Simulation summary

trigonal Ge3Si [#156] by r2SCAN+SOC (remark: doubtful: it includes the strain energy of another functional's geometry) => E_f 0.0 eV atom⁻¹
hexagonal IK3Mo2O7 [#194], on the lattice of K3Mo2O7Br by HSE03 => theoretical direct band gap 3.655 eV
Ag2Li2Cl3Br [Pmm2] by PBE+D3 (remark: doubtful: it includes the strain energy of another functional's geometry) => E_f -1.2 eV atom⁻¹
SbFeCTe [Pmn21], on the lattice of RuFeCTe by revPBE => D(E) averaged from about 0.2 eV below to about 0.2 eV above E_F 0.460 states/eV per atom, largest atomic spin magnetic moment 0.519 Bohr magnetons
monoclinic Ge3N8Zr3 [#5], +0.5% biaxial strain in the (100) plane by B3LYP => theoretical band gap 3.1 eV
trigonal C2SiW [#156] by r2SCAN => E_f 0.1 eV atom⁻¹
cubic Co2NiS4 [#227], +1.6% uniaxial strain along [110] by PBEsol => mean atomic volume 14 A^3/atom
orthorhombic Ge2O8SiSn [#47] by r2SCAN => mean atomic volume 10 A^3/atom
cubic MnNi2Tl [#225] by PET-OMat-S (machine-learned potential) => C11 113.1 GPa, C12 122.9 GPa, C44 60.58 GPa
Ge5Si11 [Pm], +0.5% biaxial strain in the (001) plane by Tersoff (force field) => E_strain 0.660 meV/atom, average in-plane normal stress (+ tensile, − compressive) 1.009 GPa
Cu3TaAs2I2 [Cc] by PBE (remark: doubtful: it includes the strain energy of another functional's geometry) => E_f -0.1 eV atom⁻¹
tetragonal Ba2CuO6Tl2 [#139], +2.25% biaxial strain in the (100) plane, other dimensions held by PBE (remark: doubtful) => average in-plane normal stress (+ tensile, − compressive) 3.170 GPa
2H-AsGa, at 0.5 GPa by GFN1-xTB (tight binding) => mean atomic volume 24 A^3/atom; vs expt.: AsGa (F-43m) at ambient pressure: volume = 22.59 Å³/atom (diffraction)
cubic CoNi2Si [#225] by PBEsol => net spin moment 0.3 Bohr magnetons per atom
Co2AgCu2 [C2/m], -1% uniaxial strain along [001] by EAM (force field) => E_strain 0.174 meV/atom, uniaxial stress (+ tensile, − compressive) -0.422 GPa
open-framework Si (Si24), -2.25% biaxial strain in the (001) plane by PBE => d_max from Si to its first coordination shell 2.393 Å, strain along the (001) plane normal 1.330 %
monoclinic Ag2CuSn [#11], +0.5% uniaxial strain along [001] by PBEsol => a-axis lattice constant 4.872 Å, unit-cell edge length b 4.564 Å, lattice constant c 6.041 Å, mass density 9.839 g/cm³, mean distance to the closest neighbouring atom 2.739 Å, shortest Cu–X distance (X in the first shell) 2.696 Å
anatase O2Ti, -2.25% uniaxial strain along [001] by rev-vdW-DF2 => wavenumber of the lowest-lying optical phonon at the Brillouin zone centre (negative if imaginary) 119.4 cm⁻¹
trigonal GaIn3S2Se2 [#156] by PBE+D3(BJ) => C33 39.66 GPa, C44 9.21 GPa, direction-averaged hole mass m_h (harmonic mean) 0.296 m₀
rhombohedral Br4Cs6O [#167] by PBEsol => E_f -1.7 eV atom⁻¹
hexagonal AlInO6Sc2 [#187], on the lattice of Sc2GaAlO6 by r2SCAN0 => theoretical direct band gap 5.972 eV
La2O3 [P6/mmm], +1% biaxial strain in the (0001) plane by PBEsol => static dielectric constant 22; vs expt.: unstrained La2O3 (P-3m1): static permittivity = 30 (approximate)
RuB4 [Pnnm] by revTPSS => D(E) averaged from about 0.2 eV below to about 0.2 eV above E_F 0.238 states/eV per atom
hcp Al, +0.5% biaxial strain in the (0001) plane by PBEsol => wavenumber of the lowest-lying optical phonon at the Brillouin zone centre (negative if imaginary) 141.6 cm⁻¹